crystal  space group  system  functional  remark  theoretical smallest direct gap [eV]  experiment
H2TaNbO6  R3  -  HSE06@PBE  -  4.657  -
cubic PbHfO3  Pm-3m  -  RPBE  -  2.518  PbHfO3 (perovskite, Pbam): band gap 3.4 eV (optical measurement)
Al<sub>2</sub>ScBN<sub>4</sub>  No. 156  -  HSE06  -  3.539  -
Ta<sub>2</sub>SnMgO<sub>8</sub>  No. 38  in the unit cell of MgSnV<sub>2</sub>O<sub>8</sub>  HSE06  -  3.186  -
Sc<sub>2</sub>SeTe<sub>2</sub>  -  sheet, -1.2% in-plane uniaxial strain perpendicular to the shortest lattice vector  HSE06  -  1.871  -
Cd<sub>2</sub>STe  No. 156  +3% isotropic strain within the (0001) plane  LDA  doubtful: the gap is so narrow that the bands may be crossed or inverted  0.021  -
Hf<sub>3</sub>S<sub>4</sub>Se<sub>2</sub>  No. 164  (0001)-plane biaxial strain: +2%, cell clamped out of plane  HSE06  -  1.858  -
ZnMgO<sub>2</sub>  No. 156  uniaxial strain ε = -1% along [1-100]  HSE06@PBE  -  3.447  ZnMgO2 (alloy, P63mc): band gap 4.5 eV (film)